DFT results

With PBE, we obtain for SRO (SrRuO3) (space group P4/mbm, #127) an average DOS within approximately ±0.2 eV of the Fermi level of 0.454 states/eV per atom and a maximum local spin moment of 1.068 Bohr magnetons. In experiments on SrRuO3 (Pnma), the ordered moment is 1.4 μB (for Ru, neutron powder diffraction).

With r2SCAN, we obtain for SnSi2Ge3 (space group Cc, #9) an a of 7.007 Å, a lattice parameter b of 12.16 Å, a c-axis length of 6.997 Å, a ρ_calc of 4.635 g/cm3, a mean nearest-neighbour distance of 2.432 Å and a ∠(a, c) of the conventional cell of 109.2 °.

With PBE, we obtain for Mn4FeNiB4 (space group C2/m, #12) a calculated bandgap energy of 0.00 eV.

Calculations on Sc3InAlN5 (space group I4mm, #107) (+1% biaxial strain in the (110) plane) with PET-MAD-S 1.6+D3(BJ) (machine-learned potential) yield a mean atomic volume of 11.1 Å³/atom.

With GW (G0W0@PBE), we obtain for SnSiO4 (space group Cmmm) (+2.4% biaxial strain in the (010) plane, other dimensions held) a calculated min. direct gap of 3.342 eV.

With r2SCAN+D3(BJ), we obtain for WTi2ReS8 (space group Pmm2, #25) a ΔE_f of -1.10 eV per atom.

Calculations on ZrMo5N6 (space group C2/m, #12) (-0.8% biaxial strain in the (001) plane) with PBEsol yield an average DOS within approximately ±0.4 eV of the Fermi level of 0.393 states/eV per atom, a strain energy of 2.855 meV/atom and a mean in-plane stress (negative in compression) of -5.407 GPa.

Calculations on hafnium silicate (HfSiO4) (space group C2/m, #12) with PET-MAD-S 1.6 (machine-learned potential) yield a mean atomic volume of 12.0 Å³/atom. Experimentally, HfSiO4 (I41/amd) has a volume of 10.73 Å³/atom (diffraction).

Calculations on HfSiC2 (space group P63mc) with PBE yield an effective mass of electrons of 0.33 m0.

With r2SCAN, we obtain for AgCd2CCl (space group P4/mmm) (+1.5% shear strain between [100] and [001]) a mean nearest-neighbour distance of 2.430 Å, a minimum first-shell coordination distance d_min of Ag of 2.218 Å and a distance from Ag to its farthest first-shell neighbor of 2.218 Å.

Calculations on Hf2AuAl3 (space group R-3m, #166) (+1.2% biaxial strain in the (11-20) plane) with PBEsol yield an average DOS within approximately ±0.2 eV of the Fermi level of 0.682 states/eV per atom.

With r2SCAN+rVV10, we obtain for Al2Ge4O11 (space group P-1) an effective mass of electrons of 0.43 m0.

Calculations on PbTiO2S (space group Pmm2, #25) (at 6 GPa) with HSE06 yield a calculated bandgap energy of 0.98 eV.

Calculations on Ga3AlN3As (space group P3m1, #156) with PBEsol yield an average DOS within approximately ±0.2 eV of the Fermi level of 0.101 states/eV per atom.

Calculations on rhombohedral indium oxide with PET-OMAD-S (machine-learned potential) yield a mean atomic volume of 12.8 Å³/atom. Experimentally, it has a volume of 12.61 Å³/atom (diffraction).

With PBEsol, we obtain for SnCSi2O8 (space group C2, #5) (-0.75% biaxial strain in the (001) plane) (remark: doubtful: it includes the strain energy of another functional's geometry) a strain energy of -3.268 meV/atom.